PET-OMat-S (machine-learned potential) predicts that Co2Pt3Al5 (Cmmm) (remark: without LO-TO splitting) has a highest-frequency Γ mode without LO–TO splitting of 352 cm-1.
PET-OMAD-S (machine-learned potential) predicts that ordered AlP₀.₅Sb₀.₅ (R3m, no. 160) has a volume per atom of 24.5 A^3/atom.
r²SCAN predicts that intermetallic RhCu₃ (R-3m, no. 166) (remark: doubtful: it includes the strain energy of another functional's geometry) has an E_f of 0.04 eV per atom.
r²SCAN predicts that Ge2SiN4 (Pm) (+3.6% shear strain between [001] and [010]) has a theoretical minimum vertical band gap of 3.425 eV.
EAM (force field) gives intermetallic Ti₂CuAl (Pmmm, no. 47) (+1.5% shear deformation between [001] and [100]) (remark: doubtful: it relaxed to a cell whose proportions differ from the given one's by over 8%) a strain energy E_s of 0.242 meV atom⁻¹ and a shear stress of 0.320 GPa.
GGA-PBEsol gives ordered Sn₀.₅Ge₀.₅O₂ (Cmmm, no. 65) (at a pressure of 7.5 GPa) a theoretical VBM–CBM gap of 1.34 eV.
WC gives a sheet of SnSeTe a DOS near E_F (about ±0.2 eV) of 0.656 states/eV per atom.
vdW-DF2 gives Zr₃GeO₈ (C2/m, no. 12) an E_f of -3.14 eV per atom.
GGA-PBE gives InGa₃Al₂N₆ (indium gallium aluminum nitride) (P3m1, no. 156) a harmonic mean of the directional hole effective masses of 0.700 m₀.
GGA-PBE gives a 2D sheet of CdH₂O₂ a thickness d from the bottommost to the topmost atom of 4.142 Å, an a-axis lattice constant of 3.581 Å and a ⟨d⟩ from the Cd site to its 6 NNs of 2.342 Å.
GGA-PBEsol gives Ag₃Cu₃SnSb (silver copper tin antimonide) (Pmm2, no. 25) (at a pressure of 16 GPa) an a-axis lattice constant of 4.345 Å, a b-axis lattice constant of 5.582 Å, a c of 4.842 Å, a volumetric mass density of 10.67 g/cm3, a mean NN distance of 2.688 Å and a minimum distance from Ag to its nearest neighbors of 2.672 Å.
GGA-PBE predicts that AlGaO3 (R32) has a theoretical minimum vertical band gap of 4.235 eV. In experiments on AlGaO3 (alloy, R-3c), the band gap is 6.45 eV (film, XPS energy-loss onset).
MACE-MPA-0 (machine-learned potential) gives ordered Mg₀.₅Hg₀.₂₅Zn₀.₂₅O (P4mm, no. 99) a bulk modulus K of 117 GPa.
SevenNet-0+D3(BJ) (machine-learned potential) gives Mo2S3Te (Imm2) a minimum optical phonon frequency ω_min at the Γ point (imaginary modes negative) of 13.03 cm-1.
MACE-MPA-0 (machine-learned potential) predicts that CdZnGe2O6 (R3) has a bulk modulus K of 97 GPa.
HSE predicts that Li₃PO₄ (I4/mmm, no. 139) has a theoretical minimum vertical band gap of 5.116 eV. As measured, Li3PO4 (Pnma) has an optical gap of 8.37 eV (single crystal, 78 K, optical absorption edge at K = 100 cm-1).
SCAN gives CuPt-ordered In2PAs (R3m) (+2% biaxial strain in the (0001) plane, other dimensions held) a theoretical minimum vertical band gap of 0.206 eV.
DFT-LDA predicts that ZrGe₂SiS₈ (Imm2, no. 44) (at a pressure of 4 GPa) has a DOS near E_F (about ±0.4 eV) of 0.289 states/eV per atom.
PET-OMat-S (machine-learned potential) gives Ti₃W₃C₅ (titanium tungsten carbide) (Cm, no. 8) a bulk modulus K of 222 GPa.
GGA-PBEsol predicts that WHfSi2 (Pmc21) has a DOS near E_F (about ±0.2 eV) of 0.603 states/eV per atom.
r2SCAN+rVV10 predicts that 1T-FeCl₂ has a DOS near E_F (about ±0.2 eV) of 0.698 states/eV per atom, a mean Fermi velocity ⟨v_F⟩ of 1.666 10⁵ m/s, a spin polarization around the Fermi energy of -100 % and a highest spin moment of any atom of 3.608 μB. Measurements on FeCl2 (R-3m) find an ordered moment of 4.2 μB (for Fe, 4.2 K).
GGA-PBEsol gives HfNbN2 (P-6m2) (at 10 GPa) a volume per atom of 10.5 A^3/atom.
GGA-PBEsol predicts that ordered Ta₀.₆Nb₀.₄Ru (P4/mmm, no. 123) (ε_biax = -2% in the (110) plane) has an a-axis lattice constant of 3.034 Å, a c of 16.62 Å, a volumetric mass density of 13.41 g/cm3, a mean NN distance of 2.649 Å, a minimum distance from Ru to its nearest neighbors of 2.619 Å and a distance from ruthenium to the furthest atom in its first coordination sphere of 3.182 Å.
MACE-MPA-0+D3(BJ) (machine-learned potential) gives BaPbHf2O6 (Amm2) (remark: without LO-TO splitting) a highest-frequency Γ mode without LO–TO splitting of 735 cm-1.